First-principles data

NaTaO3 (space group R3c)
functional: LDA
remark: doubtful
calculated minimum direct band gap: 2.687 eV
observed: NaTaO3 (orthorhombic perovskite, Pnma): band gap 4.0 eV

GaInSSe (space group No. 156), +1.2% biaxial strain in the (0001) plane
functional: PBE+D3(BJ)
calculated E_g: 0.5 eV

Ge5SiSn2 (space group No. 5)
functional: r²SCAN
calculated E_g: 0.4 eV

Ge2O8SnW (space group No. 10)
functional: SevenNet-0 (machine-learned potential)
G_VRH: 81.29 GPa
VRH Young's modulus: 215.4 GPa

HfSi4Ti3 (space group No. 11)
functional: PET-OMat-S (machine-learned potential)
relative energy taking the Pm atomic ordering with 30% unlike-species pairs as zero: 2.409 meV atom⁻¹

B2CrW (space group No. 38)
functional: PBE
atomic volume: 9 A^3/atom

LiBa3Ru2O9 (space group P63/mmc)
functional: MACE-MPA-0 (machine-learned potential)
remark: not the ground state
atomic volume: 14 A^3/atom
observed: volume 13.65 Å³/atom (293 K, diffraction)

Ge4SSe3 (space group No. 6)
functional: rev-vdW-DF2
distance from germanium to the closest atom in its first coordination shell: 2.433 Å
maximum first-shell bond length around germanium: 2.601 Å

Ti2TaNbSi8 (space group Cm)
functional: PET-MAD-S 1.6 (machine-learned potential)
bulk elastic modulus: 142 GPa

YInAl2O6 (space group R32)
functional: PBE
electron effective mass: 0.34 m_e

SeTeZn2 (space group No. 156)
functional: PBE
elastic constant C13: 26.20 GPa
elastic constant C33: 95.90 GPa
elastic constant C44: 19.77 GPa
Poisson's ratio from the Hill-averaged bulk and shear moduli: 0.290
isotropic aggregate V_P: 3.878 km s⁻¹
transverse acoustic velocity v_T in polycrystalline form: 2.109 km s⁻¹

GaIn2Sb3Se9, ultrathin sheet
functional: PBE
remark: doubtful
E_vac − E_VBM: 5.2 eV

Eu5Mn2Si6 (space group No. 166)
functional: PBE+U
unit-cell parameter a: 6.825 Å
cell length c: 24.41 Å

GeSi (space group No. 164)
functional: PBE
remark: without LO-TO splitting
highest Γ-point phonon frequency: 469 cm^-1
observed: Si0.5Ge0.5 (diamond-type random alloy, Fd-3m): highest zone-centre phonon 490 cm⁻¹ (film, 300 K, Raman scattering)

MgNiO6Ti2 (space group No. 146), +2% biaxial strain in the (0001) plane
functional: PBEsol
maximum site-projected spin moment: 1.504 μ_B
strain-induced change in total energy: 9.523 meV atom⁻¹
half-trace of the in-plane stress tensor (compression negative): 7.628 GPa

h-BN (space group No. 194)
functional: PET-MAD-S 1.6 (machine-learned potential)
remark: doubtful: it includes the strain energy of another functional's geometry
total energy with respect to the P-6m2 structure: 6.73 meV atom⁻¹

bcc Mo
functional: PBEsol
bulk elastic modulus: 283 GPa
observed: bulk modulus 261 GPa (fiber)

alpha-Si2W, -1.6% biaxial strain in the (001) plane
functional: r²SCAN
DOS near E_F (about ±0.2 eV): 0.074 states/eV per atom

Al2AsIn2Sb3 (space group No. 25), +1.6% biaxial strain in the (100) plane
functional: r²SCAN
hole effective mass m_h* harmonically averaged over directions: 0.097 m_e
strain-induced change in total energy: 5.169 meV atom⁻¹
half-trace of the in-plane stress tensor (compression negative): 1.681 GPa

O5STi (space group No. 62), -1% uniaxial strain along [010]
functional: PBEsol
maximum first-shell bond length around oxygen: 1.785 Å
average transverse strain: 0.263 %

GaIn2P3 (space group No. 156)
functional: PBEsol+D3(BJ)
remark: doubtful: it includes the strain energy of another functional's geometry
formation enthalpy: -0.2 eV/atom

HfSi5Ge6 (space group C2)
functional: PBEsol
remark: doubtful: the gap is so narrow that the bands may be inverted
electron effective mass: 0.41 m_e

C2PbSi (space group No. 160), -2% biaxial strain in the (0001) plane
functional: PBE0@PBE
calculated E_g: 1.8 eV

epsilon-InSe
functional: PBE+D3(BJ)
atomic volume: 29 A^3/atom